Simulation summary

KVO2(OH)2 (space group P212121) was studied in DFT (r2SCAN), where its ΔEf equals -1.95 eV atom⁻¹.
Within r2SCAN+rVV10, Nb2SnAsO7F (space group Pc) is found to have a ΔEf of -2.42 eV atom⁻¹.
Sn8Zn16O31Se (space group Cm) was studied in r2SCANh, where its ΔEf equals -1.67 eV atom⁻¹.
Al2Be3ZnAg2Te8 (space group P-4) was studied in r2SCAN+rVV10, where its ΔEf equals -0.41 eV atom⁻¹.
Ta4Ti2CaN10 (space group Amm2) was studied in DFT (r2SCAN), where its ΔEf equals -1.40 eV atom⁻¹.
Within r2SCAN+rVV10, CuYS2 (space group Pnma) is found to have a ΔEf of -1.61 eV atom⁻¹.
Zr2TbTe4 (space group C2/m) was studied in DFT (r2SCAN), where its ΔEf equals -1.24 eV atom⁻¹.
Within DFT (r2SCAN), GaHf4C2 (space group Cmcm) is found to have a ΔEf of -0.83 eV atom⁻¹.
Within DFT (r2SCAN), LiFe4B4 (space group P42/n) is found to have a ΔEf of -0.12 eV atom⁻¹.
AlFeHf (space group Imma) was studied in DFT (r2SCAN), where its ΔEf equals -0.39 eV atom⁻¹.
Within DFT (r2SCAN), Na15CuC8N16 (space group Cm) (spin-unpolarized) is found to have a ΔEf of -0.51 eV atom⁻¹.
Tb3Co2Ge3 (space group Cmcm) was studied in DFT (r2SCAN), where its ΔEf equals -0.73 eV atom⁻¹.
RbCuBeTe2 (space group I-4m2) was studied in r2SCAN+rVV10, where its ΔEf equals -0.56 eV atom⁻¹.
Within hybrid DFT (HSE06), perovskite MnCaO3 (space group Pnma) is found to have a ΔEf of -2.29 eV atom⁻¹. When it is measured, the formation enthalpy is -1238 kJ/mol (powder).
Pt2SbTe (space group P-6m2) was studied in DFT (r2SCAN), where its ΔEf equals -0.30 eV atom⁻¹.
Within DFT (r2SCAN), AlCu2 (space group P6122) is found to have a ΔEf of -0.22 eV atom⁻¹. In experiments on AlCu2 (γ), the formation enthalpy is -68.9 kJ/mol.
Within DFT (r2SCAN), MgAu2HfO4 (space group Pbcm) is found to have a ΔEf of -2.14 eV atom⁻¹.
Within DFT (r2SCAN), Ba3O8 (space group Pmmm) is found to have a ΔEf of -1.67 eV atom⁻¹.
Within DFT (r2SCAN), Sr3Sn2Se2S3 (space group R-3m) is found to have a ΔEf of -1.57 eV atom⁻¹.
Within DFT (r2SCAN), TiO2 (space group C2/m) is found to have a ΔEf of -3.26 eV atom⁻¹. In the lab, TiO2 (rutile, P42/mnm) shows a formation enthalpy of -225.7 kcal/mol, or -3.262 eV/atom.
Mg12SbTe10I (space group Pmm2) was studied in r2SCAN+rVV10, where its ΔEf equals -0.97 eV atom⁻¹.
Ti24N31 (space group C2/m) was studied in DFT (r2SCAN), where its ΔEf equals -1.65 eV atom⁻¹.
Mg3InTi12N12S6 (space group P-31m) was studied in DFT (r2SCAN), where its ΔEf equals -1.59 eV atom⁻¹.
PtRuFeGe (space group Pmn21) was studied in DFT (r2SCAN), where its ΔEf equals -0.15 eV atom⁻¹.
Within r2SCAN+U, CdCu15LaSr39O64 (space group C2) is found to have a ΔEf of -2.32 eV atom⁻¹.
Within DFT (r2SCAN), PdZrLi (space group P4/nmm) is found to have a ΔEf of -0.47 eV atom⁻¹.
Mg4Te2SeS (space group I-42m) was studied in r2SCAN+rVV10, where its ΔEf equals -1.25 eV atom⁻¹.
Within r2SCAN+rVV10, Rh2Ru2Y5 (space group I4/mmm) is found to have a ΔEf of -0.57 eV atom⁻¹.
Within DFT (r2SCAN), ZrY2C2 (space group P-3m1) is found to have a ΔEf of -0.62 eV atom⁻¹.
Within DFT (r2SCAN), Ba4SrH4(CN2)3 (space group C2/m) is found to have a ΔEf of -0.82 eV atom⁻¹.
Within DFT (r2SCAN), Nb14CrB30 (space group P6/mmm) is found to have a ΔEf of -0.73 eV atom⁻¹.
Within DFT (r2SCAN), TaAcO4 (space group I41/a) is found to have a ΔEf of -3.51 eV atom⁻¹.